Simulation summary

At the PBEsol level, orthorhombic ordered Sc0.5Al0.25In0.25N (space group Imma, no. 74) (pressure: 6 GPa) shows an a-axis length of 6.241 angstrom, a unit cell dimension b of 8.736 angstrom, a c of 6.216 angstrom, a ρ_calc of 5.639 g/cc, a mean nearest-neighbour (NN) spacing of 2.150 angstrom and a smallest first-neighbour distance of nitrogen of 2.109 angstrom.

According to PBE, cubic PbZrO3 (space group Pm-3m, no. 221) (pressure: 8 GPa) has a mean atomic volume of 14.0 Å^3/atom. Experiment gives PbZrO3 (Pbam) at ambient pressure a volume of 14.27 Å³/atom (100 K, diffraction).

At the PBEsol level, α-quartz GeO2 (space group P3221, no. 154) (pressure: 1.5 GPa) (remark: doubtful) shows a mean nearest-neighbour (NN) spacing of 1.750 angstrom, a smallest first-neighbour distance of oxygen of 1.750 angstrom and a first-shell O bond distance (max.) of 1.757 angstrom.

According to rev-vdW-DF2, orthorhombic ordered W0.25Mo0.75Te2 (space group Imm2, no. 44) (under biaxial strain of +3% in the (010) plane) has a mean atomic volume of 26.5 Å^3/atom.

According to PET-OMAD-S (machine-learned potential), TiPO4 (space group Cmcm) (+1% biaxial strain in the (010) plane) has an E_strained − E_unstrained of 1.633 meV atom⁻¹ and an average in-plane normal stress (+ tensile, − compressive) of 2.450 GPa.

According to HSE06, pyrite-type RuSe2 has a computed lowest direct band-gap energy E_dir of 1.305 eV.

According to PBE, cubic SnPb (space group Fm-3m, no. 225) (at the lattice parameters of SnSb) (remark: doubtful) has an avg. Fermi velocity vF of 14.78 10⁵ m/s.

At the SevenNet-0 (machine-learned potential) level, cubic GdS (space group Fm-3m, no. 225) (under biaxial strain of -3% in the (11-20) plane) shows an E_strained − E_unstrained of 17.20 meV atom⁻¹ and an average in-plane normal stress (+ tensile, − compressive) of -4.383 GPa.

According to PBE+D3(BJ), orthorhombic BiTaTe4 (space group Pmn21, no. 31) (ε_biax = +1.6% in the (001) plane, all other strains zero) has an E_strained − E_unstrained of 3.555 meV atom⁻¹ and an average in-plane normal stress (+ tensile, − compressive) of 1.274 GPa.

At the LDA level, rhombohedral V3MoO6 (space group R3, no. 146) shows a magnetic moment of 0.31 Bohr magnetons per atom.

According to PBE, monoclinic InAl2N3 (space group Cc, no. 9) has an orientationally averaged effective hole mass (harmonic average) of 0.727 m_e.

According to PET-OMat-S (machine-learned potential), trigonal ordered ZnS0.625Se0.375 (space group P3m1, no. 156) has a B0 of 63 GPa.

According to PBEsol, 4H-SiC (uniaxial strain ε = -1% along [0001]) has a minimum optical phonon frequency ω_min at the Γ point (imaginary modes negative) of 188.7 cm⁻¹ and a mean clamped-ion dielectric constant of 7.131. Measurements on unstrained SiC (4H, P63mc) find an electronic permittivity of 6.78 (along c).

According to PBEsol, tetragonal ordered BaZr0.5Ti0.5O3 (space group P4/mmm, no. 123) (+1.2% shear, axes [100] and [001]) has an E_strained − E_unstrained of 0.621 meV atom⁻¹ and a shearing stress of 1.212 GPa.

According to optB88-vdW, monoclinic ordered Ba0.5Sr0.5P2O6 (space group P2/m, no. 10) (+1.5% shear, axes [100] and [010]) has an E_strained − E_unstrained of 0.960 meV atom⁻¹ and a shearing stress of 1.754 GPa.

According to revPBE+D3(BJ), PbSi3C2Ge2 (space group P3m1) has a B0 of 83 GPa.

At the PBEsol level, BaZrAl8 (space group C2/m) (+3.6% uniaxial strain along [010]) shows a computed band-gap energy of 0.00 eV.

According to MACE-MPA-0 (machine-learned potential), orthorhombic MgPbS2 (space group Pmmn, no. 59) (uniaxial strain ε = +2% along [100]) has an E_strained − E_unstrained of 2.208 meV atom⁻¹ and a uniaxial tensile stress (negative in compression) of 1.555 GPa.

According to PBEsol, a 2D form of HfVO4 has a WF of 5.94 eV.

At the r2SCAN level, zinc-blende SiGe (space group F-43m) shows a polycrystalline longitudinal elastic wave velocity vl of 6.659 km/s, a S-wave velocity of the polycrystalline material of 4.040 km/s and a Debye characteristic temperature from elastic data of 478.6 K.

According to PW91, hexagonal ZrCuPb (space group P63/mmc, no. 194) (under biaxial strain of -1.2% in the (0001) plane) has an electronic DOS in a window of about ±0.2 eV centered on the Fermi energy of 0.389 states/eV per atom, an E_strained − E_unstrained of 3.007 meV atom⁻¹ and an average in-plane normal stress (+ tensile, − compressive) of -2.272 GPa.

At the GW (G0W0@PBEsol) level, cristobalite-like BPO4 (+1% [100] uniaxial strain, lateral dimensions fixed) shows a computed band-gap energy of 10.55 eV.

At the PBE level, rhombohedral BaCdSe2 (space group R-3m, no. 166) (pressure: 6 GPa) shows a computed lowest direct band-gap energy E_dir of 1.435 eV.

According to RPBE+D3, monoclinic InLiSe (space group C2/m, no. 12) (pressure: 4 GPa) has an electronic DOS in a window of about ±0.4 eV centered on the Fermi energy of 0.144 states/eV per atom.